DFT results

DFT-r2SCAN run on rhombohedral cadmium indate (R3m) finished: calculated minimum direct band gap = 0.904 eV
HSE03 run on monoclinic Ca2Pd2TeSeO12 (C2) finished: calculated minimum direct band gap = 3.365 eV, hole effective mass (harmonic mean over directions) = 3.465 m₀
rVV10 run on monoclinic C10H8BrP3O2 (P2_1/m) (remark: without LO-TO splitting) finished: highest phonon wavenumber at q = 0 (without LO–TO splitting) = 3128 1/cm
PET-OMat-S (machine-learned potential) run on tetragonal RhCuAl2 (P4/mmm) finished: formation energy from the elements = -0.64 eV per atom
vdW-DF2 run on ZrTiGe (P-62m) finished: cell volume per atom = 19.9 A^3/atom
r²SCAN+D3(BJ) run on orthorhombic GeAsSe (Pnna), +2.25% biaxial strain parallel to (001), zero out-of-plane strain finished: average nearest-neighbor distance = 2.407 angstrom, min. Ge–1NN distance = 2.371 angstrom, maximum distance from Ge to its first-shell neighbors = 2.502 angstrom
rev-vdW-DF2 run on tetragonal Cs2HfBr5I (I4mm) finished: calculated minimum direct band gap = 2.603 eV
DFT-r2SCAN run on Ge2Bi2Te5, sheet finished: electron effective mass m* = 0.11 m₀
DFT-PBEsol run on CaSb2RuO6 (R3), -1.5% uniaxial strain along [0001] finished: density of states N(E) averaged over approximately EF ± 0.2 eV = 0.429 states/eV per atom, spin polarization near the Fermi level = -89.92 %, largest single-site spin moment (m_max) = 1.093 Bohr magnetons, strain energy = 0.434 meV/atom, applied uniaxial stress (σ > 0 for tension) = -0.673 GPa
DFT-r2SCAN run on YSc4GaN6 (P2/m) finished: cell volume per atom = 11.7 A^3/atom
AM05 run on cubic BaSrAgBi (F-43m), +2% biaxial strain parallel to (111), zero out-of-plane strain finished: strain energy = 6.105 meV/atom, mean in-plane stress (negative in compression) = 1.395 GPa
DFT-HSE06 run on monoclinic LiCd2GaSe3S (Cm), Cm ordering, 67% unlike pairs finished: cell volume per atom = 25.4 A^3/atom
DFT-PBEsol run on RuNi2Al3 (P-3m1), +0.75% biaxial strain in the (11-20) plane finished: cell volume per atom = 12.4 A^3/atom
DFT-r2SCAN run on trigonal InCu5 (P-3m1) finished: density of states N(E) averaged over approximately EF ± 0.2 eV = 0.268 states/eV per atom
vdW-DF-C09 run on Ca3SiO (Pm-3m) finished: cell volume per atom = 20.3 A^3/atom [observed: Ca3SiO (Pnma): volume 20.98 Å³/atom (diffraction)]
MACE-MPA-0 (machine-learned potential) run on monoclinic ordered Sn0.5Ge0.5Si2N4 (Pm) finished: formation energy from the elements = -0.69 eV per atom
DFT-r2SCAN run on monoclinic Sr2AuAsO6 (C2/m), -1.5% (010) biaxial strain (remark: doubtful) finished: electron effective mass m* = 3.28 m₀
DFT-HSE06 run on TaMn4Au (F-43m) (remark: doubtful) finished: lowest optical-branch frequency at the BZ center (negative for an imaginary mode) = -54.21 1/cm
GFN1-xTB (tight binding) run on rhombohedral Bi2Se2Te (R3m), +3% (0001) biaxial strain finished: strain energy = 9.155 meV/atom, mean in-plane stress (negative in compression) = 1.804 GPa
r²SCAN+rVV10 run on orthorhombic CdGeMg2O4 (Pmm2) finished: formation energy from the elements = -1.74 eV per atom
GW (G0W0 from r²SCAN) run on monoclinic C5H5ClIN (P2_1/m), under uniaxial strain of -2.25% in the [001] direction, other dimensions fixed finished: calculated minimum direct band gap = 4.711 eV
r²SCANh run on Mg3GaN3 (P63/mmc) finished: calculated band gap = 1.06 eV
SCAN run on tetragonal ZrTa2Fe3 (P4/mmm), ferromagnetic order finished: density of states N(E) averaged over approximately EF ± 0.4 eV = 0.637 states/eV per atom, spin polarization near the Fermi level = 36.90 %, largest single-site spin moment (m_max) = 1.453 Bohr magnetons
DFT-PBEsol run on tetragonal CeCoSi (P4/nmm), uniaxial strain ∥ [001]: -0.75% finished: spin polarization near the Fermi level = 75.44 %, largest single-site spin moment (m_max) = 0.592 Bohr magnetons, strain energy = 0.321 meV/atom, applied uniaxial stress (σ > 0 for tension) = -0.575 GPa